Calculated properties

Within a calculation of effective masses (r2SCAN on HSE06's structure, without spin-orbit coupling), SrBi$_2$O$_6$ (P$\bar{3}$1m, no. 162) is found to have a hole effective mass in the lightest direction of 3.00 m_e, a m$_h$* along the heaviest direction of 8.91 m_e, an energy separation between the highest and second-highest valence bands at the VBM k-point of 0.42 eV, a smallest vertical gap to the next band up among states near the conduction band edge of 2.30 eV and a smallest energy separation to the next band among states near the valence band maximum of 0.07 eV. BaSrBiTaO$_6$ (P2$_1$, no. 4) was studied in a calculation of effective masses (r2SCAN on HSE06's structure, without spin-orbit coupling), where its hole effective mass in the lightest direction equals 0.68 m_e, its m$_h$* along the heaviest direction equals 1.40 m_e, its energy separation between the highest and second-highest valence bands at the VBM k-point equals 0.00 eV, its smallest vertical gap to the next band up among states near the conduction band edge equals 0.16 eV, its smallest energy separation to the next band among states near the valence band maximum equals 0.00 eV and its magnitude of the exchange splitting of the conduction band edge equals 0.00 eV. Cs2NiVI6 (Fm-3m) was studied in r2SCAN+U, where its hole effective mass in the lightest direction equals 2.72 m_e, its m$_h$* along the heaviest direction equals 2.72 m_e, its valence-band DOS effective mass equals 8.97 m_e, its energy separation between the highest and second-highest valence bands at the VBM k-point equals 0.00 eV, its smallest energy separation to the next band among states near the valence band maximum equals 0.00 eV and its depth of the highest opposite-spin valence state below the valence band maximum equals 0.01 eV. Within a calculation of effective masses (r2SCAN on HSE06's structure, without spin-orbit coupling), Li$_2$SnTeO$_6$ (R3, no. 146) is found to have a hole effective mass in the lightest direction of 3.51 m_e, a m$_h$* along the heaviest direction of 4.48 m_e, an energy separation between the highest and second-highest valence bands at the VBM k-point of 0.16 eV, a smallest r²SCAN direct gap between the first and second conduction bands near the band edge of 4.74 eV and a smallest energy separation to the next band among states near the valence band maximum of 0.00 eV. SrZnSn$_2$O$_6$ (R3, no. 146) was studied in a calculation of effective masses (r2SCAN on HSE06's structure, without spin-orbit coupling), where its hole effective mass in the lightest direction equals 3.65 m_e, its energy separation between the highest and second-highest valence bands at the VBM k-point equals 0.02 eV, its smallest vertical gap to the next band up among states near the conduction band edge equals 3.61 eV and its smallest energy separation to the next band among states near the valence band maximum equals 0.00 eV. SrBi$_2$O$_4$ (I4/mmm, no. 139) was studied in a calculation of effective masses (r2SCAN on HSE06's structure, without spin-orbit coupling), where its hole effective mass in the lightest direction equals 0.80 m_e, its energy separation between the highest and second-highest valence bands at the VBM k-point equals 0.15 eV, its smallest vertical gap to the next band up among states near the conduction band edge equals 2.65 eV and its smallest energy separation to the next band among states near the valence band maximum equals 0.10 eV. Ba$_2$HgWO$_6$ (I4/m, no. 87) was studied in a calculation of effective masses (r2SCAN on HSE06's structure, without spin-orbit coupling), where its hole effective mass in the lightest direction equals 0.62 m_e, its m$_h$* along the heaviest direction equals 3.36 m_e, its energy separation between the highest and second-highest valence bands at the VBM k-point equals 0.08 eV, its smallest vertical gap to the next band up among states near the conduction band edge equals 0.93 eV, its smallest energy separation to the next band among states near the valence band maximum equals 0.02 eV and its magnitude of the exchange splitting of the conduction band edge equals 0.00 eV. HfSnO$_4$ (Pnc2, no. 30) was studied in a calculation of effective masses (r2SCAN on HSE06's structure, without spin-orbit coupling), where its hole effective mass in the lightest direction equals 1.17 m_e, its m$_h$* along the heaviest direction equals 9.93 m_e, its energy separation between the highest and second-highest valence bands at the VBM k-point equals 0.11 eV, its smallest vertical gap to the next band up among states near the conduction band edge equals 2.14 eV and its smallest energy separation to the next band among states near the valence band maximum equals 0.03 eV. Within a calculation of effective masses (r2SCAN on HSE06's structure, without spin-orbit coupling), MgThS$_3$ (Cmcm, no. 63) is found to have a hole effective mass in the lightest direction of 0.25 m_e, a m$_h$* along the heaviest direction of 1.33 m_e, an energy separation between the highest and second-highest valence bands at the VBM k-point of 0.64 eV, a smallest vertical gap to the next band up among states near the conduction band edge of 0.46 eV and a smallest energy separation to the next band among states near the valence band maximum of 0.56 eV. Within a calculation of effective masses (r2SCAN on HSE06+D3's structure, without spin-orbit coupling), WS$_2$ (tungsten disulphide) (P6$_3$/mmc, no. 194) is found to have a hole effective mass in the lightest direction of 0.51 m_e, a m$_h$* along the heaviest direction of 0.81 m_e, an energy separation between the highest and second-highest valence bands at the VBM k-point of 1.51 eV, a smallest vertical gap to the next band up among states near the conduction band edge of 0.81 eV, a smallest energy separation to the next band among states near the valence band maximum of 0.74 eV and a magnitude of the exchange splitting of the conduction band edge of 0.00 eV. Experimentally, WS2 (single layer, P63/mmc) has a hole mass of 0.4 m_e (monolayer, film, 110 K, ARPES). Within DFT (r2SCAN), AuAlO$_2$ (R$\bar{3}$m, no. 166) is found to have a hole effective mass in the lightest direction of 0.41 m_e, a m$_h$* along the heaviest direction of 1.57 m_e, an energy separation between the highest and second-highest valence bands at the VBM k-point of 1.51 eV, a smallest vertical gap to the next band up among states near the conduction band edge of 4.21 eV and a r2SCAN minimum direct VB1–VB2 splitting near the VBM of 1.42 eV. hexagonal Li2O2 (P63/mmc) was studied in a calculation of effective masses (r2SCAN on HSE06's structure, without spin-orbit coupling), where its hole effective mass in the lightest direction equals 3.19 m_e, its m$_h$* along the heaviest direction equals 4.35 m_e, its energy separation between the highest and second-highest valence bands at the VBM k-point equals 0.16 eV, its smallest vertical gap to the next band up among states near the conduction band edge equals 2.34 eV and its smallest energy separation to the next band among states near the valence band maximum equals 0.00 eV. Within a calculation of effective masses (r2SCAN on HSE06+D3's structure, without spin-orbit coupling), KBaBi (Pnma, no. 62) is found to have a hole effective mass in the lightest direction of 0.17 m_e, a m$_h$* along the heaviest direction of 1.92 m_e, an energy separation between the highest and second-highest valence bands at the VBM k-point of 0.29 eV, a smallest vertical gap to the next band up among states near the conduction band edge of 0.01 eV, a smallest energy separation to the next band among states near the valence band maximum of 0.15 eV and a direction-averaged effective mass of electrons or holes, whichever is heavier (r2SCAN) of 0.41 m_e. NaTlO (R-3m) was studied in a calculation of effective masses (r2SCAN on HSE06's structure, without spin-orbit coupling), where its hole effective mass in the lightest direction equals 1.74 m_e, its m$_h$* along the heaviest direction equals 2.45 m_e, its energy separation between the highest and second-highest valence bands at the VBM k-point equals 0.79 eV, its smallest vertical gap to the next band up among states near the conduction band edge equals 3.26 eV, its smallest energy separation to the next band among states near the valence band maximum equals 0.47 eV and its direction-averaged effective mass of electrons or holes, whichever is heavier (r2SCAN) equals 2.16 m_e. Within a calculation of effective masses (r2SCAN on HSE06's structure, without spin-orbit coupling), SrSb$_2$O$_6$ (strontium metaantimonate) (C2/m, no. 12) is found to have a hole effective mass in the lightest direction of 2.31 m_e, a m$_h$* along the heaviest direction of 8.55 m_e, an energy separation between the highest and second-highest valence bands at the VBM k-point of 0.14 eV, a smallest vertical gap to the next band up among states near the conduction band edge of 2.51 eV and a smallest energy separation to the next band among states near the valence band maximum of 0.01 eV. HfNBr (Pmmn) was studied in r2SCAN+D4, where its hole effective mass in the lightest direction equals 0.36 m_e, its energy separation between the highest and second-highest valence bands at the VBM k-point equals 0.65 eV and its average in-plane m$_e$* equals 0.35 m_e. BaCu$_2$O$_2$ (Fmmm, no. 69) was studied in a calculation of effective masses (r2SCAN on HSE06's structure, without spin-orbit coupling), where its hole effective mass in the lightest direction equals 0.301 m_e, its m$_h$* along the heaviest direction equals 3.70 m_e and its energy separation between the highest and second-highest valence bands at the VBM k-point equals 1.05 eV. zircon-type LuPO4 (I41/amd) was studied in a calculation of effective masses (r2SCAN on HSE06's structure, without spin-orbit coupling), where its hole effective mass in the lightest direction equals 2.63 m_e, its m$_h$* along the heaviest direction equals 8.72 m_e, its energy separation between the highest and second-highest valence bands at the VBM k-point equals 0.37 eV, its smallest vertical gap to the next band up among states near the conduction band edge equals 0.42 eV and its smallest energy separation to the next band among states near the valence band maximum equals 0.02 eV. zinc gallium oxide spinel was studied in a calculation of effective masses (r2SCAN on HSE06's structure, without spin-orbit coupling), where its hole effective mass in the lightest direction equals 2.07 m_e, its m$_h$* along the heaviest direction equals 2.07 m_e, its energy separation between the highest and second-highest valence bands at the VBM k-point equals 0.37 eV, its smallest vertical gap to the next band up among states near the conduction band edge equals 3.54 eV and its smallest energy separation to the next band among states near the valence band maximum equals 0.00 eV. Within a calculation of effective masses (r2SCAN on HSE06's structure, without spin-orbit coupling), SrInGaO$_4$ (I$\bar{4}$, no. 82) is found to have a hole effective mass in the lightest direction of 0.89 m_e, a m$_h$* along the heaviest direction of 2.97 m_e, an energy separation between the highest and second-highest valence bands at the VBM k-point of 0.48 eV, a smallest r²SCAN direct gap between the first and second conduction bands near the band edge of 3.55 eV and a smallest energy separation to the next band among states near the valence band maximum of 0.39 eV. Within DFT (r2SCAN), LaIn$_3$O$_6$ (R$\bar{3}$, no. 148) is found to have a hole effective mass in the lightest direction of 3.68 m_e, a m$_h$* along the heaviest direction of 13.54 m_e, a valence-band DOS effective mass of 21.43 m_e, an energy separation between the highest and second-highest valence bands at the VBM k-point of 0.18 eV, a smallest energy separation to the next band among states near the valence band maximum of 0.00 eV and a depth of the highest opposite-spin valence state below the valence band maximum of 0.00 eV. Within a calculation of effective masses (r2SCAN on HSE06's structure, without spin-orbit coupling), GaSe (gallium(II) selenide) (R3m, no. 160) is found to have a hole effective mass in the lightest direction of 0.35 m_e, a m$_h$* along the heaviest direction of 3.17 m_e, an energy separation between the highest and second-highest valence bands at the VBM k-point of 0.99 eV, a smallest vertical gap to the next band up among states near the conduction band edge of 1.10 eV, a smallest energy separation to the next band among states near the valence band maximum of 0.83 eV and a direction-averaged effective mass of electrons or holes, whichever is heavier (r2SCAN) of 0.86 m_e. As measured, GaSe (phase not stated) has a hole mass of 0.5 m_e (density-of-states, approximate value, p-type, Hall constant). Within a calculation of effective masses (r2SCAN on HSE06's structure, without spin-orbit coupling), MgZnSn$_2$O$_6$ (R3, no. 146) is found to have a hole effective mass in the lightest direction of 3.09 m_e, a m$_h$* along the heaviest direction of 3.26 m_e, an energy separation between the highest and second-highest valence bands at the VBM k-point of 0.22 eV, a smallest vertical gap to the next band up among states near the conduction band edge of 4.13 eV and a smallest energy separation to the next band among states near the valence band maximum of 0.06 eV. Within a calculation of effective masses (r2SCAN on HSE06+D3's structure, without spin-orbit coupling), Sc$_3$AsSe$_2$Cl$_2$ (Immm, no. 71) is found to have a hole effective mass in the lightest direction of 0.19 m_e, a m$_h$* along the heaviest direction of 21.42 m_e, an energy separation between the highest and second-highest valence bands at the VBM k-point of 0.41 eV, a smallest vertical gap to the next band up among states near the conduction band edge of 0.17 eV, a smallest energy separation to the next band among states near the valence band maximum of 0.33 eV and a direction-averaged effective mass of electrons or holes, whichever is heavier (r2SCAN) of 0.72 m_e.